Simulation summary

- A-type Y2O3 [P-3m1], on the lattice of Gd2O3: PBEsol computed min. direct gap 4.259 eV [observed: unstrained Y2O3 (bixbyite, Ia-3): band gap 5.5 eV]
- GaP: GW (G0W0 from PBE) computed min. direct gap 2.449 eV [observed: smallest direct gap 2.78 eV (zincblende, 300 K, at zone centre)]
- orthorhombic NbTaNa₂O₆ [Pmm2], at a pressure of 9 GPa: HSE06@PBE computed min. direct gap 4.113 eV
- wurtzite SnC [P6₃mc]: RPBE computed min. direct gap 1.016 eV